Calculated properties

LaAuSO2 (P21), -2.4% biaxial strain in the (001) plane | PBEsol | lowest Γ-point phonon frequency excluding acoustic modes (imaginary reported as negative) 42.64 cm^-1
orthorhombic InRbSe (Cmcm), uniaxial [010] strain of +2%, laterally clamped | HSE06 | computed E<sub>g</sub>^dir 0.344 eV | strain energy E<sub>s</sub> 1.721 meV per atom | tension-positive uniaxial stress 0.762 GPa
hexagonal NiCo<sub>3</sub>Mo<sub>2</sub> (P-6m2) | HSE12 (remark: doubtful) | volume per atom 13.6 Å³/atom
monoclinic CuAuK<sub>2</sub>Se<sub>2</sub> (C2/m) | SevenNet-0 (machine-learned potential) | G<sub>H</sub> 5.23 GPa | Hill Young's modulus E<sub>H</sub> 13.87 GPa | VRH Poisson's ratio 0.325 | v<sub>L</sub> (polycrystal) 2.192 km/s | aggregate shear-wave velocity V<sub>S</sub> 1.116 km/s | Debye temperature from elastic wave velocities 116.4 K
tetragonal lithium bromide (P4<sub>2</sub>/mnm) | PBEsol | volume per atom 25.5 Å³/atom [measured: LiBr (Fm-3m): volume = 20.81 Å³/atom (diffraction)]
tetragonal ZnPbTe<sub>2</sub> (P-4m2) | HSE06 | computed E<sub>g</sub>^dir 1.473 eV
tetragonal Al<sub>5</sub>Ir<sub>4</sub>Mo (P4/mmm) | PBEsol | lowest Γ-point phonon frequency excluding acoustic modes (imaginary reported as negative) 65.66 cm^-1
tetragonal CuRuLa<sub>2</sub>C (P4/mmm) | HSE06 | enthalpy of formation -0.27 eV per atom